crystal	symmetry	case	measured	functional	remark	result
orthorhombic La4310	Cmce	-	-	B3LYP	-	spin moment of Ni 1.44 μB
Ni<sub>12</sub>Yb<sub>2</sub>P<sub>7</sub>	P-6	-	-	HSE06+D3	-	spin moment of Ni 0.26 μB
NiO	Fm-3m	-	ordered moment = 1.81 μB (for Ni, neutron diffraction)	rVV10	-	spin moment of Ni 1.39 μB
Fe2P-type dinickel phosphide	-	-	-	r2SCAN-L	-	spin moment of Ni 0.00 μB
rutile nickel fluoride	P4<sub>2</sub>/mnm	-	ordered moment = 2 μB (rutile, for Ni)	r2SCAN+U	-	spin moment of Ni 1.75 μB
L21 AlHfNi<sub>2</sub>	-	-	-	HSEsol	-	spin moment of Ni 0.25 μB
melonite (nickel ditelluride)	-	-	-	OFR2	-	spin moment of Ni 0.00 μB
inverse spinel nickel ferrite	Imma	-	NiFe2O4 (Fd-3m): ordered moment = 4.73 μB (for Fe, octahedral site, neutron diffraction); NiFe2O4 (inverse spinel, Fd-3m): ordered moment = 2.22 μB (for Ni, neutron diffraction)	r2SCAN+D4	-	spin moment of Ni 1.56 μB; spin moment of Fe 3.83 μB
NiLaO<sub>2</sub>	P4/mmm	-	-	HSE	-	spin moment of Ni 1.11 μB
Ni2Mo3O8	P63mc	on the r2SCAN+U structure	ordered moment = 1.47 μB (hexagonal, polar honeycomb M2Mo3O8 type, single crystal, for Ni, 2 K, single-crystal neutron diffraction)	r2SCAN with its own U and V	-	spin moment of Ni 1.76 μB
Nd3Ni13B2	P6/mmm	-	-	PBE+D3	4f moments left out	spin moment of Ni 0.28 μB
nickel sulfate	Cmcm	-	ordered moment = 2.1 μB (orthorhombic, for Ni, 4.2 K)	optB86b-vdW	-	spin moment of Ni 1.57 μB
penroseite (nickel diselenide)	-	-	-	r2SCAN0	-	spin moment of Ni 1.59 μB
nickel orthotellurate	R3	-	ordered moment = 2.03 μB (for Ni, neutron powder diffraction)	revPBE+D3	D3 may have made this false	spin moment of Ni 1.50 μB
trirutile nickel tantalate	-	-	ordered moment = 1.6 μB (for Ni, 1.5 K, neutron powder diffraction)	PBE0	-	spin moment of Ni 1.73 μB
NiPS3	C2/m	-	ordered moment = 1.05 μB (monoclinic layered honeycomb, for Ni, quoted from earlier experiment)	BLYP	it relaxed far from the starting structure	spin moment of Ni 1.21 μB
dwornikite (NiSO<sub>4</sub>·H<sub>2</sub>O)	-	-	-	HSE	-	spin moment of Ni 1.75 μB
Heusler SnMnNi<sub>2</sub>	-	-	-	HSE06+D3	-	spin moment of Ni 0.28 μB; spin moment of Mn 4.09 μB
CdCl2-type nickel chloride	-	-	ordered moment = 2.11 μB (for Ni)	vdW-DF2	-	spin moment of Ni 1.49 μB
Ba3NiTa2O9	P-3m1	-	-	r²SCAN	-	spin moment of Ni 1.69 μB
6H-B phase of NiBa<sub>3</sub>Sb<sub>2</sub>O<sub>9</sub>	-	-	-	B3LYP	-	spin moment of Ni 1.67 μB
β′-AlTiNi<sub>2</sub>	-	-	-	rev-vdW-DF2	-	spin moment of Ni 0.00 μB
millerite (nickel(II) sulfide)	-	-	NiS (P63/mmc): ordered moment = 1.66 μB (for Ni, 4.2 K, neutron powder diffraction)	GGA-PBEsol	-	spin moment of Ni 0.00 μB
columbite-type nickel niobate	-	-	-	PBE0	-	spin moment of Ni 1.72 μB